Computed values

We ran PET-OMAD-S (machine-learned potential) on GeBi2Te4 [I-4m2] and found that its average volume per atom is 32.3 Å³/atom. Experiment gives GeBi2Te4 (R-3m) a volume of 29.61 Å³/atom (diffraction).